First-principles data

- orthorhombic TiW₂C₂ [Immm, #71], on the lattice of TiNb2C2: r²SCAN+rVV10 computed energy gap 0.0 eV
- hexagonal ZrNbRuC [P6̄m2, #187]: HSE06 computed energy gap 0.0 eV
- orthorhombic HgGePAs [I2₁2₁2₁, #24], on the lattice of CdGePAs: M06-SX computed energy gap 0.4 eV
- hexagonal CsAgTe [P6₃/mmc, #194]: r²SCANh computed energy gap 1.4 eV
- In6PAs3Sb2 [P3m1]: r2SCAN computed energy gap 0.0 eV
- rhombohedral ordered Mg₀.₂₅Zn₀.₇₅S₀.₅Se₀.₅ [R3m, #160], -1% uniaxial strain along [0001]: HSE06 computed energy gap 2.7 eV
- orthorhombic ordered In₀.₅Al₀.₅P₀.₅As₀.₅ [Pmm2, #25], -1.5% uniaxial strain along [001]: PBEsol computed energy gap 0.9 eV
- SO3 [P21/c], +4.5% shear strain between [001] and [010]: r²SCAN+rVV10 computed energy gap 6.1 eV
- cubic BNbO₄ [F4̄3m, #216], +2% biaxial strain in the (001) plane, other dimensions held: HSEsol computed energy gap 5.8 eV
- monoclinic calcium metaantimonate (CaSb₂O₆) [C2/m, #12]: LDA computed energy gap 1.5 eV [observed: CaSb2O6 (P-31m): band gap = 5.0 eV (powder, optical)]
- In4BP5 [R3m]: HSE06 (remark: doubtful) computed energy gap 0.4 eV
- cubic Pb₂AlNbO₆ [Fm3̄m, #225]: r2SCAN computed energy gap 3.0 eV